{"formula": "Sn2Au2Sr", "sg": "I4/mmm", "xc": "DFT (r2SCAN)", "volume [Å³ per atom]": 25.6}
{"formula": "C8H6Cl2O2", "sg": "P-1", "xc": "r2SCAN+rVV10", "volume [Å³ per atom]": 10.9, "experiment": "volume = 11.51 Å³/atom (150 K, diffraction)"}
{"formula": "Cr2Na3SbTe6", "sg": "C2/m", "xc": "r2SCAN+rVV10", "volume [Å³ per atom]": 27.6}
{"formula": "Zn2LaSr2As4", "sg": "C2/m", "xc": "r2SCAN+rVV10", "volume [Å³ per atom]": 24.6}
{"formula": "Hg5RbCl11", "sg": "C2/m", "xc": "r2SCAN+rVV10", "volume [Å³ per atom]": 27.0}
{"formula": "Bi2RuSc6", "sg": "P-62m", "xc": "DFT (r2SCAN)", "volume [Å³ per atom]": 23.2}
{"formula": "CuAu5Ga4", "sg": "C2/m", "xc": "DFT (r2SCAN)", "volume [Å³ per atom]": 17.7}
{"formula": "Sc2Ta4Zn3C3", "sg": "C2/c", "xc": "DFT (r2SCAN)", "volume [Å³ per atom]": 14.9}
{"formula": "CoMgAs", "sg": "Pnma", "xc": "DFT (r2SCAN)", "volume [Å³ per atom]": 14.7}
{"formula": "PdK2As2Se6", "sg": "P-3", "xc": "r2SCAN+rVV10", "volume [Å³ per atom]": 26.7}
{"formula": "Bi2Sb3", "sg": "Cm", "xc": "r2SCAN+rVV10", "volume [Å³ per atom]": 32.7}
{"formula": "Mg3Ca2Si4", "sg": "C2/m", "xc": "DFT (r2SCAN)", "volume [Å³ per atom]": 21.4}